Simulation summary

[B3LYP] Cs2PbCl2At2 (I4/mmm, no. 139): calculated E_g = 3.52 eV
[HSE06] Na2YSbTe4 (P2/m, no. 10): calculated E_g = 1.41 eV
[rev-vdW-DF2] CoB (Pnma, no. 62), +0.8% equibiaxial strain in (001): calculated E_g = 0.00 eV; vs observed: unstrained CoB (Pnma): band gap 0 eV (a metal, no gap)
[HSE06] CaSiO2S (P4mm): calculated E_g = 2.45 eV
[HSE06+D3] Hf2TiS6 (P-3m1), +2% biaxial strain in the (0001) plane: calculated E_g = 1.36 eV
[M11] SiC2O4 (C2/c, no. 15): calculated E_g = 7.81 eV
[BLYP] SrAg2Se2 (R-3m, no. 166) (remark: doubtful: the gap is so narrow that the bands may be crossed or inverted): calculated E_g = 0.05 eV
[LC-ωPBE] Ga2AlN3 (I-4m2, no. 119), -1.6% uniaxial deformation along [110]: calculated E_g = 9.38 eV; vs observed: Ga2AlN3 (alloy, P63mc): band gap 4.09 eV (film, photoluminescence peak)
[r2SCAN+D3(BJ)-ATM] TiPdIn (Cmcm, no. 63), at the lattice parameters of HfPdIn: calculated E_g = 0.00 eV
[HSE06] BaScIn2 (P4/mmm, no. 123), at the lattice parameters of BaYIn2: calculated E_g = 0.00 eV
[HSE06] TiV5Sb2 (P-4m2, no. 115): calculated E_g = 0.00 eV
[SCAN0] AuGaSe2 (P4_2/m, no. 84), +1% equibiaxial strain in (110): calculated E_g = 4.21 eV
[SCAN0] Ag2ZnHfTe4 (I-42m, no. 121): calculated E_g = 2.13 eV
[r2SCAN+rVV10] Cs3RbPd2Te2Se2 (P1): calculated E_g = 1.03 eV
[r2SCANh] Ba4Zr3PbO12 (Im-3m, no. 229): calculated E_g = 3.77 eV
[N12-SX] InGa2N2Sb (Cm): calculated E_g = 0.00 eV
[PBEsol] BeZnS2 (R3m, no. 160), +0.8% equibiaxial strain in (0001): calculated E_g = 2.76 eV
[HSE06] ordered MnIn0.5Al0.5 (P4/mmm, no. 123): calculated E_g = 0.00 eV
[HSE06] VCr (C2/c, no. 15): calculated E_g = 0.00 eV
[PBEsol] AlGa2AsO7 (Cm, no. 8), at the lattice parameters of AlGa2PO7: calculated E_g = 3.27 eV
[HISS] Ag2CS3 (P2_1/m, no. 11): calculated E_g = 1.04 eV
[SCAN0] LaTlS2 (R3m, no. 160): calculated E_g = 3.43 eV
[r2SCAN+D3(BJ)] white P (P-1, no. 2), pressurized to 1 GPa: calculated E_g = 2.85 eV; vs observed: P (fibrous red phosphorus, P-1) at ambient pressure: band gap 1.9 eV
[MGGAC] Mg2Pb3S3Se2 (R-3m, no. 166), +2% equibiaxial strain in (10-10): calculated E_g = 0.86 eV
[N12] ordered Ga1.5Al1.5NAs2 (P3m1, no. 156), at the lattice parameters of In3Al3N2As4: calculated E_g = 0.00 eV
[HSE06] BaB2GeO6 (R-3, no. 148), -0.75% uniaxial deformation along [0001]: calculated E_g = 6.11 eV
[HSE06] MnGa4 (Im-3m, no. 229), +2% equibiaxial strain in (001): calculated E_g = 0.00 eV; vs observed: unstrained MnGa4 (Im-3m): band gap 0 eV (a metal, no gap)
[HSE06] ScTa3Ag4 (I4mm, no. 107): calculated E_g = 0.00 eV
[PBEsol+DMFT] Hf3MnP4 (P3m1): calculated E_g = 0.00 eV
[PBEsol+SOC] LiRhF6 (R-3, no. 148): calculated E_g = 0.00 eV
[HSE06] HgGa4P4Se (R3m, no. 160), -0.75% equibiaxial strain in (0001): calculated E_g = 1.66 eV
[PBEsol] Sr3CdIn2 (P4/mmm, no. 123): calculated E_g = 0.00 eV